Task: estimate the r2SCAN+D3(BJ) result for a sheet of NbSn3S8 (C2/m) (1 layer) (remark: doubtful).
Answer: vacuum work function 5.76 eV

Task: estimate the HSE06 result for the (101) facet of ordered CoGa₀.₈Al₀.₂ (P4/mmm) (5.6 Å film) (remark: doubtful).
Answer: vacuum work function 3.97 eV

Q: What does r2SCAN+D3(BJ) give for a sheet of ordered In₀.₇₅Ga₀.₂₅Te₀.₂₅Se₀.₇₅ (Pm) (1 layer) (remark: doubtful)?
A: The E_vac − E_VBM is 5.87 eV.

Q: What does rMS-RPBEl give for SrGa₂Al₆ (P4/mmm)?
A: The D(E) averaged from about 0.4 eV below to about 0.4 eV above EF is 0.410 states/eV per atom.

Task: estimate the PET-OMat-S (machine-learned potential) result for Ir₂Ag₃PtNi₂Al₈ (Amm2).
Answer: atomic volume 14.4 Å3/atom

Q: What does r2SCAN+SOC give for a neutral vanadium antisite on the Nb site (site 3 of 3) in Nb₃V₂C₂N₃ (P3m1) (40-atom cell, from the pure elements) (remark: doubtful: it includes the strain energy of another functional's geometry)?
A: The ΔEf is 0.21 eV.

Task: estimate the r2SCAN+rVV10 result for a neutral Te-on-Hg antisite in Hg2NiTeO6 (R-3) (40-atom cell, from the pure elements) (remark: not the ground state; doubtful: it includes the strain energy of another functional's geometry).
Answer: ΔEf 0.46 eV

Q: What does MS0 give for Cu2HgSiS3Se (Cm)?
A: The electron effective mass is 0.16 m_e.

Q: What does LDA give for hafnium nitride (P-62m)?
A: The theoretical electronic band gap is 0.00 eV.
Experimentally, HfN (Fm-3m) has a band gap of 0 eV (a metal, no gap).

Task: estimate the HSE12s result for Zr on the Ca site (Zr_Ca) in cubic antiperovskite Ca₃GeO (1 in 21).
Answer: theoretical largest Eg near the Fermi energy 0.225 eV, theoretical occupied-unoccupied gap 0.225 eV, cell spin magnetic moment 2 μB and highest spin magnetic moment among all atomic sites 0.877 μB
In experiments on undoped Ca3GeO (Imma), the band gap is 0.8 eV (powder, diffuse reflectance).

Q: What does r²SCAN give for N on the O site (N_O) (site 1 of 2) in 9R-barium ruthenate (1 in 18)?
A: The substitution energy is 2.34 eV.

Q: What does GGA-PBEsol give for the (110) facet of Cd₂OSe (I-42d) (7.9 Å film)?
A: The EA is 4.82 eV.

Q: What does r2SCAN+rVV10 give for NbCr (Pm-3m)?
A: The D(E) averaged from about 0.2 eV below to about 0.2 eV above EF is 0.829 states/eV per atom and the avg. Fermi velocity vF is 5.656 10⁵ m/s.

Task: estimate the r2SCANh result for TeO3 (R-3c).
Answer: theoretical largest Eg near the Fermi energy 2.901 eV and theoretical occupied-unoccupied gap 2.901 eV
In the lab, TeO3 (R-3c) shows a band gap of 3.25 eV (VF3-type rhombohedral (phase I, beta-TeO3), powder).

Q: What does GGA-PBEsol give for the (100) surface of BaLaNO (Pca21) (11.1 Å film)?
A: The E_surf is 0.63 J/m^2.

Q: What does BEEF-vdW give for the (100) facet of ScHfIr₂ (I4/mmm) (4.4 Å film)?
A: The D(E) averaged from about 0.2 eV below to about 0.2 eV above EF is 0.636 states/eV per atom.

Q: What does GGA-PBEsol give for Br on the O site (Br_O) (4-fold site) in lead dioxide (Pnma) (1 in 16)?
A: The substitution energy is 1.83 eV.

Q: What does GGA-PBEsol give for the (311) facet of purple plague (AuAl₂) (9.1 Å film)?
A: The vacuum work function is 4.64 eV.

Q: What does HSE06 give for the (100) facet of scandium(III) telluride (Fddd) (6.1 Å film)?
A: The theoretical Eg^dir is 1.003 eV.

Task: estimate the r²SCAN result for BaMnPtO₆ (P312).
Answer: highest spin magnetic moment among all atomic sites 2.391 μB

Q: What does r²SCAN give for Si on the N site (Si_N) (site 1 of 7) in Al₈N₇P (Cm) (1 in 14)?
A: The cell spin magnetic moment is 1 μB and the highest spin magnetic moment among all atomic sites is 0.203 μB.

Q: What does GGA-PBEsol give for the (110) facet of Ta₅W₄Al (P4/mmm) (9.2 Å film)?
A: The E_surf is 2.85 J/m^2.

Q: What does r2SCAN+D3(BJ) give for a sheet of 2H-tungsten disulfide (P6₃/mmc) (2 layers)?
A: The mh* (harmonic average over directions) is 0.919 m_e.

Q: What does GGA-PBEsol give for a neutral Se-on-Sn antisite (site 2 of 2) in Sn2GeSe3 (P3m1) (24-atom cell)?
A: The avg. 1NN radial relaxation around the defect (+ outward, − inward) is 0.050 Å and the largest displacement of a host atom is 0.181 Å.

Task: estimate the SevenNet-l3i5 (machine-learned potential) result for Mn substituting for Ni in ScNi4Ga (F-43m) (1 in 16).
Answer: substitution energy 0.33 eV

Task: estimate the r²SCAN result for ordered PbS₀.₂Te₀.₂Se₀.₆ (Imm2).
Answer: enthalpy of formation -0.62 eV per atom

Task: estimate the PET-OMAD-S (machine-learned potential) result for a neutral Mg self-interstitial (Mgᵢ) in MgY₂Sc (P4mm) (32-atom cell, from the pure elements).
Answer: ΔEf 1.75 eV

Q: What does r²SCAN give for In on the Si site (In_Si) in akimotoite (magnesium metasilicate) (R-3) (1 in 8)?
A: The unit-cell parameter a is 4.817 Å, the c is 13.63 Å, the average of the 6 shortest interatomic distances from the doping site is 2.090 Å and the ΔV_atom/V_atom is 4.201 %.

Task: estimate the r²SCAN result for ZrNbTa2SiGe (Imm2).
Answer: mean nearest-neighbour (NN) distance of silicon for a coordination number of 9 2.745 Å

Q: What does GGA-PBEsol give for Co₂Cu₅ (C2/m)?
A: The separation of the closest pair of atoms is 2.430 Å.

Q: What does r²SCAN give for CsMnInCl₆ (P312)?
A: The highest spin magnetic moment among all atomic sites is 4.573 μB.

Task: estimate the GGA-PBEsol result for the (100) surface of MgPtIn4 (I4/mcm) (6.9 Å film).
Answer: mean nearest-neighbor separation 2.768 Å, slab thickness between the outermost nuclei 5.395 Å and separation of the closest pair of atoms 2.744 Å